Simulation summary

## MoWBeZnN4 (Pm)
r²SCAN results
atomic volume: 9.7 Å3/atom

## Ti2O7S (C2)
r2SCAN+rVV10 results
atomic volume: 10.9 Å3/atom

## Mn3NiAgBaF11 (R3c)
r²SCAN results
atomic volume: 13.3 Å3/atom

## germanium disulphide (I-42d)
r2SCAN+rVV10 results
atomic volume: 24.5 Å3/atom
expt.: GeS2 (P21/c): volume 25.78 Å³/atom (diffraction)

## GeSi2O2 (C2)
r²SCAN results
atomic volume: 17.4 Å3/atom

## Re4Ir5B (P-6m2)
r²SCAN results
atomic volume: 13.6 Å3/atom

## CaLiP (P6_3mc)
r²SCAN results
atomic volume: 19.0 Å3/atom

## Tl2Hg3Te4 (Pmc21)
r2SCAN+rVV10 results
atomic volume: 32.3 Å3/atom
expt.: Tl2Hg3Te4 (C2/c): volume 31.42 Å³/atom (293 K, diffraction)

## TaMnBa2O6 (I4/mmm)
r2SCAN+U results
atomic volume: 13.4 Å3/atom

## TiAl2AuS5 (P2_1/m)
r2SCAN+rVV10 results
atomic volume: 18.9 Å3/atom

## CuY3As2O2 (P6_3mc)
r2SCAN+rVV10 results
atomic volume: 18.0 Å3/atom

## SnTlPm2Li3 (R3m)
r²SCAN results
atomic volume: 22.6 Å3/atom

## ordered Hg0.5Cd0.5O (P2_1/c)
r2SCAN+rVV10 results
atomic volume: 14.4 Å3/atom
expt.: Hg0.5Cd0.5O (C2/m): volume 15.04 Å³/atom (diffraction)

## Fe2OF4 (Pmma)
r2SCAN+U results
atomic volume: 12.0 Å3/atom

## PtRhCo6 (P-6m2)
r²SCAN results
atomic volume: 11.8 Å3/atom

## Al5Fe2Ge3 (Amm2)
r²SCAN results
atomic volume: 16.5 Å3/atom

## Sn3RuLa5 (P6_3/mcm)
r²SCAN results
atomic volume: 31.7 Å3/atom

## ReHfBa2N5 (Cmcm)
r²SCAN results
atomic volume: 18.0 Å3/atom

## Zn2AuRh3Y2 (P4/mmm)
r2SCAN+rVV10 results
atomic volume: 17.0 Å3/atom

## Cu8Cr4Ge7O24 (P2/m)
r2SCAN+U results
atomic volume: 11.7 Å3/atom

## Ga2MgGeN4 (Pmn2_1)
r²SCAN results
atomic volume: 11.5 Å3/atom

## TiNi2BaO6 (Ama2)
r2SCAN+U results
atomic volume: 13.7 Å3/atom

## AlAuTeO6 (C2/m), spin polarisation off
r²SCAN results
atomic volume: 12.5 Å3/atom

## Al6O8(O2) (C2/m)
r²SCAN results
atomic volume: 9.3 Å3/atom